According to r²SCAN, PbZn₂PSb (space group P4mm) (at 3 GPa) has a volume per atom of 24 A^3/atom.

According to GGA-PBEsol, InScO₃ (space group C2/m) (at 10 GPa) has a volume per atom of 12 A^3/atom.

According to PBE+D3(BJ), indium(II) sulfide (InS) (space group C2/m) has a volume per atom of 23 A^3/atom. Experimentally, InS (Pnnm) has a volume of 23.29 Å³/atom (diffraction).

According to GGA-PBE, LaErPAs (space group R3m) (+1.5% uniaxial strain along [0001]) has a volume per atom of 26 A^3/atom.